HSE06 gives YLuNb2O8 (Cm) a density of 5.345 g/cm³, a mean distance to the nearest neighbour of 1.956 Å, a lattice constant a of 13.37 Å, a lattice constant b of 3.954 Å, a lattice constant c of 7.079 Å and a β of the conventional cell of 106.4 °.
r2SCAN gives TiNi2Cu (I-4m2) a density of 8.084 g/cm³, a mean distance to the nearest neighbour of 2.487 Å, a lattice constant a of 3.517 Å, a lattice constant c of 7.601 Å and a mean distance from the Ti site to its 12 nearest neighbours of 2.555 Å.
r2SCAN predicts that LiCu2Ni (P4/mmm) has a density of 7.199 g/cm³, a mean distance to the nearest neighbour of 2.495 Å, a mean distance from Cu to its 12 nearest neighbours of 2.505 Å and a mean distance from Ni to its 12 nearest neighbours of 2.505 Å.
r2SCAN gives ZnGa2 (Fm-3m) a density of 6.322 g/cm³, a mean distance to the nearest neighbour of 2.595 Å, a lattice constant a of 5.993 Å and a mean distance from the Ga site to its 4 nearest neighbours of 2.595 Å.
r2SCAN gives TaNiGe2 (P4/mmm) a density of 10.99 g/cm³, a mean distance to the nearest neighbour of 2.615 Å, a lattice constant a of 3.094 Å, a lattice constant c of 6.077 Å and a mean distance from the Ge site to its 4 nearest neighbours of 2.562 Å.
HSE06 predicts that In3GaAs2P2 (Pmm2) has a density of 5.075 g/cm³, a mean distance to the nearest neighbour of 2.499 Å, a lattice constant a of 4.168 Å, a lattice constant b of 8.324 Å, a lattice constant c of 5.903 Å and a mean distance from P to its 4 nearest neighbours of 2.525 Å.
Experimentally, LuPd2Sn (Fm-3m) has a = 6.64 Å (polycrystal, powder X-ray diffraction). r2SCAN predicts that full-Heusler LuPd2Sn has a density of 11.36 g/cm³, a mean distance to the nearest neighbour of 2.886 Å, a lattice constant a of 6.665 Å and a mean distance from the Lu site to its 8 nearest neighbours of 2.886 Å.
r2SCAN gives Hf4CN3 (Cmmm) a density of 13.60 g/cm³, a mean distance to the nearest neighbour of 2.260 Å, a lattice constant a of 6.426 Å, a lattice constant b of 9.082 Å, a lattice constant c of 3.214 Å and a mean distance from the Hf site to its 6 nearest neighbours of 2.272 Å.
HSE06 gives AgIn2AlF6 (Fm-3m) a density of 5.024 g/cm³, a mean distance to the nearest neighbour of 2.131 Å, a lattice constant a of 8.584 Å and a mean distance from In to its 12 nearest neighbours of 3.053 Å.
HSE06 predicts that Tl3ClBr2 (P-3m1) has a density of 6.013 g/cm³, a mean distance to the nearest neighbour of 3.323 Å, a lattice constant a of 4.721 Å, a lattice constant c of 11.56 Å and a mean distance from the Tl site to its 6 nearest neighbours of 3.339 Å.
PBEsol gives La4AlGa3 (Cm) a density of 6.112 g/cm³, a mean distance to the nearest neighbour of 2.882 Å, a lattice constant a of 8.948 Å, a lattice constant b of 8.388 Å, a lattice constant c of 6.161 Å and a β of the conventional cell of 111.5 °.
r2SCAN predicts that Ru7Al (Fmm2) has a density of 11.25 g/cm³, a mean distance to the nearest neighbour of 2.629 Å, a lattice constant a of 5.422 Å, a lattice constant b of 8.559 Å, a lattice constant c of 9.346 Å and a mean distance from the Al site to its 12 nearest neighbours of 2.681 Å.
r2SCAN predicts that Na2AlGaSe4 (I-4) has a density of 3.624 g/cm³, a mean distance to the nearest neighbour of 2.518 Å, a lattice constant a of 6.621 Å, a lattice constant c of 9.584 Å, a mean distance from Al to its 4 nearest neighbours of 2.389 Å and a mean distance from Ga to its 4 nearest neighbours of 2.411 Å.
HSE06 predicts that MgCdHg2Te4 (P-42m) has a density of 6.228 g/cm³, a mean distance to the nearest neighbour of 2.817 Å, a lattice constant a of 6.547 Å, a lattice constant c of 6.520 Å, a mean distance from Cd to its 4 nearest neighbours of 2.838 Å and a mean distance from Hg to its 4 nearest neighbours of 2.842 Å.
r2SCAN gives NbW2C (Cmcm) a density of 14.63 g/cm³, a mean distance to the nearest neighbour of 2.293 Å, a lattice constant a of 3.104 Å, a lattice constant b of 9.338 Å, a lattice constant c of 7.403 Å and a mean distance from the W site to its 5 nearest neighbours of 2.464 Å.
HSE06 gives Na3IF2 (P-3m1) a density of 3.418 g/cm³, a mean distance to the nearest neighbour of 2.594 Å, a lattice constant a of 3.804 Å, a lattice constant c of 9.065 Å and a mean distance from the I site to its 6 nearest neighbours of 3.063 Å.